Calculated properties

| Crystal | Symmetry | System | Functional | Remark | Result | experiment |
|---|---|---|---|---|---|---|
| alpha-quartz BeF2 | P3121 | neutral F vacancy, 27-atom cell | r2SCAN+rVV10 | - | net spin moment of the cell 1 μB; largest spin moment on one atom 0.049 μB | - |
| rhombohedral ordered In0.4Ga0.2Al0.4As | R3m | - | MACE-MPA-0 (machine-learned potential) | without LO-TO splitting | highest zone-center phonon frequency 335 cm-1 | - |
| orthorhombic Ta2O5 | Pmmn | - | HSE06@PBE | - | calculated smallest direct gap 4.496 eV | Ta2O5 (Amm2): band gap = 4.0 eV (powder, diffuse reflectance) |
| monoclinic ordered Ge0.25Si0.75O2 | C2 | Ga replacing Si (site 1 of 2), 1 of 12 replaced | r2SCAN+D3(BJ) | - | net spin moment of the cell 1 μB; largest spin moment on one atom 0.164 μB | - |
| tetragonal TiMoC | I-4m2 | - | DFT-PBE | - | lattice constant a 4.267 Å; lattice constant c 8.578 Å; density 6.628 g/cm³; mean distance to the nearest neighbour 2.047 Å; shortest distance between two atoms 2.002 Å | - |
| monoclinic ordered Sn0.2Ge0.8Se0.2Te0.8 | Cm | Bi replacing Te (site 1 of 4), 1 of 12 replaced | DFT-PBEsol | - | substitution energy 0.93 eV | - |
| monoclinic ordered Zr0.5Ti0.5Se2 | P2/m | - | PBE+D2 | - | density of states within about 0.2 eV of the Fermi level 0.214 states/eV per atom | - |
| 2H-WS2 | - | - | vdW-DF2 | - | hole mass (harmonic mean over directions) 0.744 m_e | WS2 (single layer, P63/mmc): hole mass = 0.39 m_e (monolayer, film, 300 K, parabolic fit of ARPES bands) |
| LaNbO4 | I41/a | (001) surface, 5.7 Å film | DFT-PBEsol | - | surface energy 0.70 J/m2 | - |
| Na3As-type Rb3As | P63/mmc | (0001) surface, 5.4 Å film | DFT (r2SCAN) | - | calculated band gap 0.29 eV | - |
| Mo3TeSe5 | - | two-dimensional structure | DFT-PBE | doubtful | ionization energy 5.37 eV | - |
| trigonal VSiC2 (11-20) surface | P3m1 | 7.8 Å thick film | DFT (LDA) | - | ionization energy 4.67 eV | - |